DFT results

Formula & Space group & Case & Theory & Remark & Result & measured \\
\hline
GaAlSb2 & P3m1 & - & PET-OMAD-S (machine-learned potential) & - & C44 22.57 GPa & - \\
CdZn$_{2}$O$_{3}$ & #186 & - & PBEsol & - & C44 21.26 GPa & - \\
body-centered cubic W & - & - & PBEsol & - & C44 150.2 GPa; VRH Poisson's ratio 0.293; longitudinal acoustic velocity (polycrystalline average) 5.245 km s⁻¹; transverse wave speed c$_{T}$ in a polycrystalline solid 2.837 km s⁻¹; Debye temperature from elastic constants 376.2 K & C44 151.4 GPa (cubic, single crystal, 293 K), Poisson's ratio 0.28 (wire), longitudinal speed of sound 5.18 km/s (ultrasonic), transverse speed of sound 2840 m/s (bcc), Debye temperature 315 K (average value) \\
bcc Li & - & - & PBEsol & - & C44 11.07 GPa; VRH Poisson's ratio 0.356 & C44 8.8 GPa (300 K), Poisson's ratio 0.362 \\
ZnHfO3 & R3c & - & PET-MAD-S 1.6 (machine-learned potential) & - & C44 81.83 GPa; VRH Poisson's ratio 0.301; longitudinal acoustic velocity (polycrystalline average) 5.863 km s⁻¹; transverse wave speed c$_{T}$ in a polycrystalline solid 3.128 km s⁻¹; Debye temperature from elastic constants 460.2 K & - \\
Cs2HgS & Fm-3m & - & PBEsol & - & C44 11.95 GPa; VRH Poisson's ratio 0.297; longitudinal acoustic velocity (polycrystalline average) 2.243 km s⁻¹; transverse wave speed c$_{T}$ in a polycrystalline solid 1.205 km s⁻¹; Debye temperature from elastic constants 122.0 K & - \\
rutile TiO$_{2}$ & - & - & MACE-MPA-0+D3(BJ) (machine-learned potential) & - & C44 110.5 GPa; VRH Poisson's ratio 0.293; longitudinal acoustic velocity (polycrystalline average) 8.995 km s⁻¹; transverse wave speed c$_{T}$ in a polycrystalline solid 4.865 km s⁻¹; Debye temperature from elastic constants 738.7 K & C44 124 GPa, Poisson's ratio 0.28 (rutile), longitudinal speed of sound 9.253 km/s (rutile, single crystal, 298 K, Hill average from single-crystal constants, ultrasonic pulse), transverse speed of sound 5.04 km/s (rutile, isotropic polycrystalline average), Debye temperature 758 K (rutile, single crystal, calorimetric, low-temperature limit, helium range) \\
HfZrCu$_{6}$B & #99 & - & SevenNet-0 (machine-learned potential) & - & C44 37.32 GPa & - \\
Ba$_{2}$TiPbO$_{6}$ & #123 & - & MACE-MPA-0 (machine-learned potential) & - & C44 71.66 GPa; VRH Poisson's ratio 0.266; longitudinal acoustic velocity (polycrystalline average) 5.699 km s⁻¹; transverse wave speed c$_{T}$ in a polycrystalline solid 3.219 km s⁻¹; Debye temperature from elastic constants 435.3 K & - \\
ThNi2H2 & P6/mmm & - & SevenNet-0 (machine-learned potential) & - & C44 19.07 GPa; VRH Poisson's ratio 0.399; longitudinal acoustic velocity (polycrystalline average) 4.213 km s⁻¹; transverse wave speed c$_{T}$ in a polycrystalline solid 1.725 km s⁻¹; Debye temperature from elastic constants 258.1 K & - \\
ZrTaC$_{2}$ & #123 & - & SevenNet-0 (machine-learned potential) & - & C44 112.4 GPa; VRH Poisson's ratio 0.288; longitudinal acoustic velocity (polycrystalline average) 6.984 km s⁻¹; transverse wave speed c$_{T}$ in a polycrystalline solid 3.809 km s⁻¹; Debye temperature from elastic constants 551.4 K & - \\
LuAl$_{3}$O$_{6}$ & #146 & - & MACE-MPA-0 (machine-learned potential) & - & C44 98.55 GPa; VRH Poisson's ratio 0.276; longitudinal acoustic velocity (polycrystalline average) 7.389 km s⁻¹; transverse wave speed c$_{T}$ in a polycrystalline solid 4.109 km s⁻¹; Debye temperature from elastic constants 637.7 K & - \\
BaSrGe$_{2}$O$_{6}$ & #123 & - & PBE & - & C44 136.3 GPa; VRH Poisson's ratio 0.202; longitudinal acoustic velocity (polycrystalline average) 6.721 km s⁻¹; transverse wave speed c$_{T}$ in a polycrystalline solid 4.105 km s⁻¹; Debye temperature from elastic constants 590.2 K & - \\
AuAlS2 & R3m & - & PET-OMat-S (machine-learned potential) & - & C44 2.86 GPa; VRH Poisson's ratio 0.398 & - \\
Zn$_{2}$InAl$_{3}$O$_{8}$ & #166 & - & SevenNet-0 (machine-learned potential) & - & C44 64.02 GPa & - \\
CdHgSSe & #160 & - & MACE-MPA-0+D3(BJ) (machine-learned potential) & - & C44 8.92 GPa & - \\
CaSnNCl & #160 & - & PET-MAD-S 1.6 (machine-learned potential) & - & C44 6.93 GPa; VRH Poisson's ratio 0.293; longitudinal acoustic velocity (polycrystalline average) 3.524 km s⁻¹; transverse wave speed c$_{T}$ in a polycrystalline solid 1.905 km s⁻¹; Debye temperature from elastic constants 227.5 K & - \\
MoRu$_{3}$ & #221 & - & PBE & - & C44 219.6 GPa; VRH Poisson's ratio 0.273; longitudinal acoustic velocity (polycrystalline average) 6.669 km s⁻¹; transverse wave speed c$_{T}$ in a polycrystalline solid 3.728 km s⁻¹; Debye temperature from elastic constants 508.6 K & - \\
Ga3As2Sb & P3m1 & - & PBEsol & - & C44 33.30 GPa & - \\
In$_{2}$GaPSb$_{2}$ & #156 & keeping the In$_{2}$GaAsSb$_{2}$ lattice & PBE & - & C44 21.79 GPa; VRH Poisson's ratio 0.240; longitudinal acoustic velocity (polycrystalline average) 3.716 km s⁻¹; transverse wave speed c$_{T}$ in a polycrystalline solid 2.174 km s⁻¹; Debye temperature from elastic constants 225.9 K & - \\
wurtzite InP & #186 & - & SevenNet-l3i5 (machine-learned potential) & - & C44 32.14 GPa; VRH Poisson's ratio 0.255; Vickers hardness predicted by an empirical model 5.345 GPa; longitudinal acoustic velocity (polycrystalline average) 4.847 km s⁻¹; transverse wave speed c$_{T}$ in a polycrystalline solid 2.781 km s⁻¹; Debye temperature from elastic constants 308.7 K & InP (F-43m): Knoop hardness 5.4 GPa, longitudinal speed of sound 5.13 km/s, Debye temperature 321 K; InP (zincblende, F-43m): Poisson's ratio 0.37 (single crystal, 300 K, stress and strain within (111) plane, derived from measured elastic constants, ultrasound velocity), transverse speed of sound 3.103 km/s (300 K, one of two shear modes) \\
MoNiSi$_{4}$ & #166 & - & MACE-MPA-0 (machine-learned potential) & doubtful: it relaxed to a cell whose proportions differ from the given one's by over 8% & C44 118.0 GPa & - \\
CoHf$_{2}$ & #225 & - & PBE & - & C44 7.62 GPa; VRH Poisson's ratio 0.410 & - \\
In$_{2}$GaAlO$_{4}$ & #164 & - & PBEsol & doubtful: the k-mesh, or the interpolation on it, may be too coarse & C44 51.39 GPa; VRH Poisson's ratio 0.265; longitudinal acoustic velocity (polycrystalline average) 6.342 km s⁻¹; transverse wave speed c$_{T}$ in a polycrystalline solid 3.587 km s⁻¹; Debye temperature from elastic constants 515.9 K & - \\
FeCo$_{2}$Ni & #123 & - & PET-OMat-S (machine-learned potential) & - & C44 132.3 GPa & - \\
Zr$_{4}$MoN$_{5}$ & #166 & - & MACE-MPA-0 (machine-learned potential) & - & C44 129.0 GPa; VRH Poisson's ratio 0.315; longitudinal acoustic velocity (polycrystalline average) 7.095 km s⁻¹; transverse wave speed c$_{T}$ in a polycrystalline solid 3.687 km s⁻¹; Debye temperature from elastic constants 537.8 K & - \\
NbCoB & #189 & - & PET-OMat-S (machine-learned potential) & - & C44 173.9 GPa; VRH Poisson's ratio 0.268; longitudinal acoustic velocity (polycrystalline average) 7.284 km s⁻¹; transverse wave speed c$_{T}$ in a polycrystalline solid 4.102 km s⁻¹; Debye temperature from elastic constants 609.9 K & - \\
fcc Cu & - & - & PBE & - & C44 79.75 GPa; VRH Poisson's ratio 0.338; longitudinal acoustic velocity (polycrystalline average) 4.885 km s⁻¹; transverse wave speed c$_{T}$ in a polycrystalline solid 2.415 km s⁻¹; Debye temperature from elastic constants 353.1 K & C44 75.4 GPa (fcc), Poisson's ratio 0.34 (polycrystal, 295 K), longitudinal speed of sound 4.76 km/s (293 K, ultrasonic), transverse speed of sound 2325 m/s (298 K, annealed), Debye temperature 310 K (fcc, 298 K) \\
fcc Ir & Fm-3m & - & vdW-DF & - & C44 227.3 GPa & C44 270 GPa (0 K) \\
RuNiSi$_{4}$ & #166 & - & MACE-MPA-0 (machine-learned potential) & - & C44 21.35 GPa & - \\
half-Heusler HfNiSi & - & - & PBEsol & - & C44 91.93 GPa; VRH Poisson's ratio 0.270; longitudinal acoustic velocity (polycrystalline average) 5.635 km s⁻¹; transverse wave speed c$_{T}$ in a polycrystalline solid 3.161 km s⁻¹; Debye temperature from elastic constants 417.7 K & - \\
Zn$_{7}$S$_{4}$Se$_{3}$ & #160 & - & PET-OMat-S (machine-learned potential) & - & C44 26.33 GPa & - \\